How well do first-principles methods describe Heusler ScNi2Sn (Fm-3m)?

Lattice constant a. Calculations give 6.21 Å with DFT-r2SCAN and 6.177 Å with DFT-PBEsol. Measurements give 6.228 Å (diffraction).

Volume. Calculations give 14.73 Å³/atom with DFT-PBEsol, 14.7 Å³/atom with PET-OMAD-S (machine-learned potential), 14.78 Å³/atom with SCAN, 14.81 Å³/atom with r2SCAN+rVV10, 14.78 Å³/atom with MS2, 15.32 Å³/atom with MACE-MPA-0 (machine-learned potential), 15.56 Å³/atom with BEEF-vdW, 14.97 Å³/atom with DFT-r2SCAN, 15.39 Å³/atom with DFT-PBE, 15.04 Å³/atom with optB86b-vdW, 14.18 Å³/atom with DFT (LDA), 15.29 Å³/atom with PET-OMat-S (machine-learned potential) and 15.69 Å³/atom with LAK. Experiment gives 15.10 Å³/atom (diffraction).